| crystal | space group | case | functional | result | experiment |
|---|---|---|---|---|---|
| Al8Ni2TbEr | Cmmm, no. 65 | - | DFT-PBE | volume 17.4 Å³/atom | - |
| V2S3Se | - | 2D slab | r²SCAN+rVV10 | largest spin moment on one atom 1.080 μB | - |
| InAgPdFe | F-43m, no. 216 | at 2 GPa | DFT-PBEsol | net magnetic moment 0.79 μB/atom | - |
| SnAu2PSb | Amm2, no. 38 | - | DFT-PBEsol | calculated band gap 0.00 eV | - |
| PtRu11 | Pmm2, no. 25 | -0.75% uniaxial strain along [100] | DFT (r2SCAN) | density of states within about 0.4 eV of the Fermi level 0.836 states/eV per atom; energy relative to the unstrained cell 1.140 meV/atom; uniaxial stress, positive in tension -3.788 GPa | - |
| CuMo | R-3m, no. 166 | - | DFT-PBEsol | lattice constant a 2.640 Å; lattice constant c 13.53 Å; density 9.728 g/cm³; mean distance to the nearest neighbour 2.640 Å | - |
| YGdO3 | P3m1, no. 156 | - | DFT-PBEsol | density 7.202 g/cm³; mean distance to the nearest neighbour 2.278 Å; lattice constant a 3.671 Å; lattice constant c 5.810 Å; mean distance from the Y site to its 4 nearest neighbours 2.216 Å | - |
| Ga4InN5 | I-4m2, no. 119 | - | DFT-PBEsol | mean electron effective mass 0.12 m_e | - |
| Ag3Sb | Pm-3m | at 20 GPa | PW91 | volume 17.1 Å³/atom | Ag3Sb (Pmm2) at ambient pressure: volume = 18.69 Å³/atom (diffraction) |
| CsCr2P2 | I4/mmm | - | DFT-PBEsol | transverse speed of sound in a polycrystal 2.373 km/s; elastic Debye temperature 278.5 K | - |
| GeBi2Sb2Te7 | P3m1, no. 156 | - | rVV10 | calculated band gap 0.22 eV | - |
| TiGe | F-43m | on the lattice of SnGe | DFT-PBE | calculated band gap 0.37 eV | - |
| Lu8O8STe3 | P4/mmm, no. 123 | - | DFT-PBEsol | volume 16.8 Å³/atom | - |
| ReW2Ta | F-43m, no. 216 | - | PBE+SOC | formation energy -0.13 eV/atom | - |
| RhRu | R-3m, no. 166 | - | DFT-PBEsol | density of states within about 0.2 eV of the Fermi level 1.009 states/eV per atom; mean Fermi velocity 6.200 10⁵ m/s | - |
| SrPb | Cmcm | +1% uniaxial strain along [100] | PBE+D3 | density of states within about 0.2 eV of the Fermi level 0.443 states/eV per atom; mean Fermi velocity 4.453 10⁵ m/s; energy relative to the unstrained cell 0.476 meV/atom; uniaxial stress, positive in tension 0.486 GPa | - |